Computed values

formula & space group & case & method & calculated band-gap energy [eV] & measured \\
\hline
Pb2Hg2SeTe3 & R-3m & - & hybrid DFT (HSE06) & 0.0 & - \\
BaH4O2BrCl & Cm & - & hybrid DFT (HSE06) & 6.1 & - \\
AgGaGeSe4 & I-4 & +1.2% uniaxial strain along [100] & DFT (r2SCAN) & 1.6 & unstrained Ag0.5Ga0.5Ge0.5Se2 (alloy, I-42d): band gap = 1.86 eV \\
MgScGaO$_{4}$ & Imma, no. 74 & - & mBJ & 4.9 & - \\
double perovskite Ba$_{2}$ScSbO$_{6}$ & - & - & B3PW91 & 5.5 & band gap = 4.2 eV (powder, diffuse reflectance) \\
TaTiSi$_{2}$ & Pmn2$_{1}$, no. 31 & on the lattice of ZrTiSi2 & rMS-RPBEl & 0.0 & - \\
ScVO4 & P2/c & -2.4% uniaxial strain along [010], other dimensions held & DFT (LDA) & 1.8 & unstrained ScVO4 (I41/amd): optical gap = 3.49 eV (77 K, lowest band of the luminescence excitation spectrum) \\
ordered Mg$_{0.5}$Zn$_{0.5}$O & P4/nmm, no. 129 & -2% biaxial strain in the (001) plane & TASK & 3.6 & Mg0.5Zn0.5O (alloy, P63mc): band gap = 4.5 eV (film) \\